r2SCAN run on RbNaTa2O6 (C2/m) finished: calculated band gap = 4.07 eV
QSGW run on CaMg2Bi2 (P-3m1, trigonal) finished: calculated band gap = 1.62 eV
HSE06 run on K8Li6Be6GeF30 (P3, trigonal) finished: calculated band gap = 8.80 eV
HSE06 run on YbMg2Sb2 (P-3m1, trigonal) finished: calculated band gap = 0.84 eV
r2SCAN run on NaBiO2 (C2/c) finished: calculated band gap = 1.53 eV
TASK run on CsSrBr3 (Pnma) finished: calculated band gap = 7.49 eV
r2SCAN run on Tl2CaO4 (Cmcm) finished: calculated band gap = 0.37 eV
HSE06 run on TiBrF3 (Cmc2_1, orthorhombic) finished: calculated band gap = 3.04 eV
r²SCAN+rVV10 run on thallous bromide (P6_3/mmc, hexagonal) finished: calculated band gap = 2.17 eV [expt.: TlBr (Pm-3m): band gap 2.68 eV]
DD-RSH-CAM run on CaB2S4 (I-4) finished: calculated band gap = 5.01 eV
HSE06 run on Ba7Ho2Ti7O24 (R3) (remark: 4f levels left out) finished: calculated band gap = 4.18 eV
r²SCAN+rVV10 run on Tb2GeTe (R-3m, rhombohedral) (remark: 4f levels left out) finished: calculated band gap = 0.00 eV
G0W0 with spin-orbit coupling run on Cs2Se2 (Immm, orthorhombic) finished: calculated band gap = 3.52 eV
HSE06 run on La2NBr3 (C2/c, monoclinic) finished: calculated band gap = 4.31 eV
HSE06 run on Ca2NbO3N (P2_12_12_1, orthorhombic) finished: calculated band gap = 2.55 eV
r2SCAN run on Ca4Cd3 (I4/mmm, tetragonal) finished: calculated band gap = 0.00 eV